CuAuRe2O8 (space group I-4)
functional: PBEsol
mean atomic volume: 13.1 Å³ per atom

hcp silver (space group P63/mmc), under biaxial strain of -0.75% in the (11-20) plane
functional: SevenNet-0 (machine-learned potential)
mean atomic volume: 18.0 Å³ per atom
expt.: unstrained Ag (P63/mmc): volume = 17.81 Å³/atom (diffraction)

ScNi6AsP3 (space group P-6m2), uniaxial strain ∥ [0001]: -2.4%
functional: PBE
mean atomic volume: 12.5 Å³ per atom

Ag4LiF5 (space group R-3m)
functional: SevenNet-0 (machine-learned potential)
remark: doubtful: it relaxed to a cell whose proportions differ from the given one's by over 8%
mean atomic volume: 13.9 Å³ per atom

Li2TiWO6 (space group R3), under an applied pressure of 9 GPa
functional: PBEsol
mean atomic volume: 9.6 Å³ per atom

ordered Sn0.5Si0.5O2 (space group F-43m), under an applied pressure of 5 GPa
functional: PET-OMat-S (machine-learned potential)
mean atomic volume: 21.8 Å³ per atom

CaAg3 (space group I4/mmm)
functional: PET-MAD-S 1.6 (machine-learned potential)
mean atomic volume: 20.3 Å³ per atom

ordered Mg3As1.5P0.5 (space group R-3m)
functional: LDA
mean atomic volume: 22.8 Å³ per atom